{"compound": "MoMgLa2O6", "space_group": "R-3, rhombohedral", "method": "PBE", "magnetic moment [μB per atom]": 0.20}
{"compound": "CoY6Br10", "space_group": "P-1, triclinic", "method": "PBEsol", "largest spin moment on one atom [μB]": 0.130}
{"compound": "Al4PbSrTe8", "space_group": "P422, tetragonal", "method": "PBE", "volume [Å³ per atom]": 33.5}
{"compound": "SnSi4Ge5", "space_group": "Cm, monoclinic", "system": "(010) in-plane biaxial strain of +3.6%", "method": "PBE", "volume [Å³ per atom]": 24.8}
{"compound": "PdPt4", "space_group": "C2/m, monoclinic", "system": "(001) in-plane biaxial strain of -0.5%", "method": "PBEsol", "volume [Å³ per atom]": 14.9}
{"compound": "Ti4HfN5", "space_group": "R-3m, rhombohedral", "system": "(0001) in-plane biaxial strain of -1%", "method": "PET-OMAD-S (machine-learned potential)", "volume [Å³ per atom]": 9.6}
{"compound": "Co2RhAl", "space_group": "R-3m, rhombohedral", "system": "using the IrRhCo2 cell parameters", "method": "RPBE", "magnetic moment [μB per atom]": 0.77}
{"compound": "GeSi2", "space_group": "P3m1, trigonal", "system": "+1% uniaxial deformation along [0001]", "method": "PW91", "hole mass (harmonic mean over directions) [m_e]": 0.159, "energy relative to the unstrained cell [meV/atom]": 1.069, "uniaxial stress, positive in tension [GPa]": 1.606}
{"compound": "Sn3Ge4Si5", "space_group": "P3m1, trigonal", "method": "GFN1-xTB (tight binding)", "elastic constant C44 [GPa]": 21.21, "Poisson's ratio (Hill average)": 0.306, "Vickers hardness (empirical estimate) [GPa]": 4.284, "longitudinal speed of sound in a polycrystal [km/s]": 4.862, "transverse speed of sound in a polycrystal [km/s]": 2.568, "elastic Debye temperature [K]": 291.1}
{"compound": "WC-type NbN", "space_group": "P-6m2", "system": "-3.6% biaxial strain in the (10-10) plane", "method": "PET-OMat-S (machine-learned potential)", "volume [Å³ per atom]": 10.6, "experimental value": "unstrained NbN (P-6m2): volume 10.44 Å³/atom (diffraction)"}
{"compound": "SnSSe", "space_group": "P63mc", "system": "-1.5% biaxial strain in the (0001) plane", "method": "PBE+D3(BJ)", "remark": "without LO-TO splitting", "highest zone-center phonon [cm⁻¹]": 328}
{"compound": "TiSiO4", "space_group": "Cmmm, orthorhombic", "system": "(001) in-plane biaxial strain of -0.5%", "method": "PET-OMat-S (machine-learned potential)", "lowest optical phonon at the zone centre (negative if imaginary) [cm⁻¹]": 94.89}
{"compound": "Hg2SnCdSe4", "space_group": "Pmmm, orthorhombic", "system": "(001) in-plane biaxial strain of -1.5%", "method": "PBEsol", "remark": "doubtful: the k-mesh, or the interpolation on it, may be too coarse", "density of states within about 0.2 eV of the Fermi level [states/eV per atom]": 0.214}
{"compound": "Sn3MgO4", "space_group": "Pm, monoclinic", "system": "using the MgZn3O4 cell parameters", "method": "PBE", "density of states within about 0.2 eV of the Fermi level [states/eV per atom]": 0.102}
{"compound": "AuCu7O4", "space_group": "C2/m", "method": "revTPSS", "electron effective mass [electron masses]": 1.43}
{"compound": "InAl4BN6", "space_group": "P3m1", "method": "HSE03", "calculated smallest direct gap [eV]": 2.166}
{"compound": "TiZr3O8", "space_group": "Amm2, orthorhombic", "method": "HSEsol", "calculated smallest direct gap [eV]": 4.353}
{"compound": "Bi2SnSe4", "system": "2D sheet", "method": "PBE", "remark": "doubtful", "electron affinity [eV]": 5.57}
{"compound": "Ni3PdGeSi3", "space_group": "Pm, monoclinic", "method": "r2SCAN", "density of states within about 0.2 eV of the Fermi level [states/eV per atom]": 0.258}
{"compound": "BiSn2ScO6", "space_group": "Amm2, orthorhombic", "method": "PBEsol", "formation energy [eV per atom]": -1.66}
{"compound": "VTaS5", "space_group": "I4mm, tetragonal", "method": "PBE", "volume [Å³ per atom]": 31.8}
{"compound": "RuW3CN3", "space_group": "P3m1, trigonal", "method": "r2SCAN+rVV10", "calculated band gap [eV]": 0.00}
{"compound": "cubic SrSnO3", "space_group": "Pm-3m", "method": "PBEsol", "volume [Å³ per atom]": 13.9, "experimental value": "SrSnO3 (Pnma): volume 13.07 Å³/atom (diffraction)"}
{"compound": "Al2YSc2N5", "space_group": "R-3m, rhombohedral", "method": "PET-MAD-S 1.6+D3(BJ) (machine-learned potential)", "bulk modulus [GPa]": 208}